{"formula": "CuLaOS", "sg": "No. 129", "xc": "vdW-DF-cx", "volume [Å³/atom]": 16.3, "experiment": "volume = 17.00 Å³/atom (diffraction)"}
{"formula": "antifluorite Li2Se", "sg": "Fm-3m", "xc": "optB86b-vdW", "volume [Å³/atom]": 17.9, "experiment": "volume = 18.05 Å³/atom (diffraction)"}
{"formula": "CdCl2-type NiI2", "xc": "r²SCAN+D3", "volume [Å³/atom]": 29.4}
{"formula": "B2 ZrCo", "sg": "Pm-3m", "xc": "r²SCAN0", "volume [Å³/atom]": 17.2, "experiment": "volume = 16.09 Å³/atom (diffraction)"}
{"formula": "Cs4GeP4Se12", "sg": "No. 29", "xc": "BEEF-vdW", "volume [Å³/atom]": 36.5, "experiment": "volume = 32.01 Å³/atom (293 K, diffraction)"}
{"formula": "Pb2RbCl5", "sg": "No. 14", "xc": "r²SCAN+D3", "volume [Å³/atom]": 27.9}
{"formula": "AlB2-type UB2", "xc": "MACE-MPA-0 (a learned potential that was trained on PBE), at its own relaxed structure and not DFT's", "volume [Å³/atom]": 10.9, "experiment": "volume = 11.28 Å³/atom (diffraction)"}
{"formula": "spinel Fe2ZnO4", "sg": "No. 227", "xc": "PBE", "volume [Å³/atom]": 10.9, "experiment": "volume = 10.74 Å³/atom (diffraction)"}